Measurements on Al4SrO7 (C2/c) find an optical gap of 5.11 eV (powder, doped with 15% Dy3+, combustion synthesis, UV absorption). Calculations on a S substitutional on O (S_O) (site 4 of 4) in Al₄SrO₇ [C2/c, #15] (1 in every 14 substituted) with HISS yield a calculated widest gap in the density of states around EF of 6.010 eV and a calculated occupied-unoccupied gap of 6.010 eV.
Calculations on ordered Ga₀.₂₅Al₀.₇₅As₀.₇₅Sb₀.₂₅ [P3m1, #156] with r2SCAN meta-GGA yield a calculated widest gap in the density of states around EF of 0.532 eV and a calculated occupied-unoccupied gap of 0.532 eV.
Calculations on LuBiO4 [C2/c] with DFT-LDA yield a calculated widest gap in the density of states around EF of 3.024 eV and a calculated occupied-unoccupied gap of 0.730 eV.
With optB86b-vdW, we obtain for Mg2Pb5Se7 [P-1] a calculated widest gap in the density of states around EF of 0.572 eV and a calculated occupied-unoccupied gap of 0.572 eV.
With r²SCAN0, we obtain for a Sb substitutional on Ge (Sb_Ge) in Ag₂MgGeS₄ [Pmn2₁, #31] (1 in every 4 substituted) (remark: doubtful) a calculated widest gap in the density of states around EF of 1.711 eV.
Calculations on S₄O₁₅I₂ [P1, #1] with r²SCAN+rVV10 yield a calculated widest gap in the density of states around EF of 2.733 eV and a calculated occupied-unoccupied gap of 2.733 eV.
With HSE06 hybrid DFT, we obtain for a neutral Pb vacancy (V_Pb) (site 4 of 4) in Sn₃Pb₄S₆Se [Cm, #8] (simulation box of 42 atoms) a calculated widest gap in the density of states around EF of 0.615 eV and a calculated occupied-unoccupied gap of 0.000 eV.
With r²SCAN+D3(BJ), we obtain for K₂RbCsOI₂ [I4mm, #107] a calculated widest gap in the density of states around EF of 1.859 eV and a calculated occupied-unoccupied gap of 1.859 eV.
Calculations on ordered In₀.₈Al₀.₂As₀.₂Sb₀.₈ [P1, #1] with HSE06 hybrid DFT yield a calculated widest gap in the density of states around EF of 0.462 eV and a calculated occupied-unoccupied gap of 0.462 eV.
When Ga2Se3 (Cc) is measured, the band gap is 2.28 eV (optical absorption edge). Calculations on beta-Ga₂Se₃ with DD-RSH-CAM yield a calculated widest gap in the density of states around EF of 2.443 eV and a calculated occupied-unoccupied gap of 2.443 eV.
In the lab, CeO2 (Fm-3m) shows a band gap of 3.2 eV (approximate value). Calculations on ceria (CeO2) [Fm-3m] with r2SCAN meta-GGA yield a calculated widest gap in the density of states around EF of 2.229 eV and a calculated occupied-unoccupied gap of 2.229 eV.
With HSE06+D3(BJ), we obtain for a Cd substitutional on Bi (Cd_Bi) (site 3 of 4) in Bi₄Sb₂S₂Te₇ [P1, #1] (1 in every 8 substituted) (remark: doubtful: the k-mesh, or the interpolation on it, may be too coarse) a calculated widest gap in the density of states around EF of 0.568 eV.